Computed values

Sc3Ta3Cd2 (space group P-4m2) by PET-OMat-S (machine-learned potential) → elastic constant C44 51.14 GPa
ordered InP0.75As0.25 (space group Cm, No. 8) by r2SCAN+D3(BJ) (remark: without LO-TO splitting) → highest zone-center phonon frequency 336 cm-1
3R-molybdenum(IV) selenide by r2SCAN+rVV10 → volume 20.7 Å³/atom
HfTa4C2N3 (space group R3m, No. 160), at a pressure of 8 GPa by PBEsol → lattice constant a 3.112 Å, lattice constant c 38.10 Å, density 15.10 g/cm³, mean distance to the nearest neighbour 2.180 Å, mean distance from the Ta site to its 6 nearest neighbours 2.192 Å
Ga8P3NAs4 (space group R3m, No. 160) by MACE-MPA-0 (machine-learned potential) → volume 21.0 Å³/atom
schiavinatoite (BNbO4), +4.5% [110]/[001] shear strain by r2SCAN0 → calculated smallest direct gap 5.171 eV
Cu3Zn2 (space group R-3m, No. 166) by PBE (remark: doubtful) → density of states within about 0.2 eV of the Fermi level 0.344 states/eV per atom
L12 ScPd3 (space group Pm-3m) by PBE → volume 16.1 Å³/atom; vs observed: volume 15.50 Å³/atom (diffraction)
ReSTe (space group R3m, No. 160) by r2SCAN+rVV10 → elastic constant C13 28.17 GPa, elastic constant C33 51.08 GPa, elastic constant C44 7.25 GPa, Poisson's ratio (Hill average) 0.314
BaTaO3 (space group Pm-3m, No. 221) by r2SCAN → density of states within about 0.2 eV of the Fermi level 0.239 states/eV per atom
Nb3Al3C5 (space group P6_3/mmc, No. 194) by PET-MAD-S 1.6 (machine-learned potential) (remark: without LO-TO splitting) → highest zone-center phonon frequency 870 cm-1
CdMgTe2 (space group P3m1), -1.6% biaxial strain in the (0001) plane by PET-MAD-S 1.6 (machine-learned potential) → energy relative to the unstrained cell 3.499 meV/atom, mean in-plane stress, positive in tension -0.991 GPa
zinc-blende indium monoarsenide (space group F-43m, No. 216), +1% (110) biaxial strain by GFN1-xTB (tight binding) → volume 28.4 Å³/atom; vs observed: unstrained InAs (F-43m): volume 27.79 Å³/atom (diffraction)
titanium(IV) oxide (TiO2) (space group P6_222, No. 180) by Buckingham (force field) → volume 21.4 Å³/atom; vs observed: TiO2 (P42/mnm): volume 10.41 Å³/atom (diffraction)
lanthanum aluminum oxide (LaAlO3) (space group I4/mcm, No. 140) by PBE0 → calculated smallest direct gap 5.829 eV; vs observed: LaAlO3 (perovskite, R-3c): band gap 5.6 eV
Sc4IrCuAl2 (space group R-3m) by PBE → formation energy -0.54 eV/atom
K4HI3 (space group P4/mmm, No. 123), fixed K4HBr3 cell by SevenNet-0 (machine-learned potential) → shear modulus (Hill average) 9.56 GPa, Young's modulus (Hill average) 25.43 GPa, elastic constant C11 40.34 GPa, elastic constant C12 29.41 GPa, elastic constant C13 7.97 GPa, elastic constant C33 53.34 GPa
Ge3SSe5 (space group P3m1, No. 156) by LDA (VWN) → calculated band gap 0.00 eV
SrPbTi2O6 (space group Fm-3m) by PBEsol → bulk modulus 188 GPa
rhombohedral BaTiO3 (space group R3m) by PBE → calculated band gap 2.57 eV; vs observed: BaTiO3 (P4mm): band gap 3.3 eV
L12 FeAu3 by WC (remark: not the ground state) → volume 16.2 Å³/atom
BaCaTi2O6 (space group R3m) by optB86b-vdW → hole mass (harmonic mean over directions) 1.229 m_e
ordered Ga0.8Al0.2P (space group Imm2, No. 44), -1.2% (001) biaxial strain by PBE → longest distance from Al to its first shell of neighbours 2.370 Å, strain normal to the (001) plane 1.032 %
Fe2Co3Ni3 (space group P4mm, No. 99), +3% (001) biaxial strain by MACE-MPA-0 (machine-learned potential) → volume 11.5 Å³/atom
Sc2YAlP4 (space group Pmmm), at 5 GPa by PBEsol → density of states within about 0.2 eV of the Fermi level 0.123 states/eV per atom
LaCd2 (space group P6/mmm, No. 191) by PBEsol → volume 25.3 Å³/atom
CsY2CAs (space group P4mm, No. 99) by PET-MAD-S 1.6 (machine-learned potential) → shear modulus (Hill average) 16.00 GPa, Young's modulus (Hill average) 40.17 GPa, elastic constant C11 69.94 GPa, elastic constant C12 38.06 GPa, elastic constant C13 9.04 GPa, elastic constant C33 30.04 GPa
Ge (space group Ia-3) by GFN1-xTB (tight binding) → lowest optical phonon at the zone centre (negative if imaginary) 75.35 cm⁻¹
MgCuO2 (space group P4mm, No. 99), fixed MgSnO2 cell by vdW-DF-cx → mean Fermi velocity 5.656 10⁵ m/s
ordered Zr0.25Ti0.75Si (space group P2_1/m, No. 11) by PBEsol → formation energy -0.87 eV/atom
ordered SnS1.25Se0.75 (space group Cm, No. 8), +1.5% [010] uniaxial strain by PBE+D3(BJ) → hole mass (harmonic mean over directions) 0.750 m_e, energy relative to the unstrained cell 1.605 meV/atom, uniaxial stress, positive in tension 1.456 GPa
CrHI (space group P6_3/mmc, No. 194), fixed VHI cell by PBE → net magnetic moment 1.33 μB/atom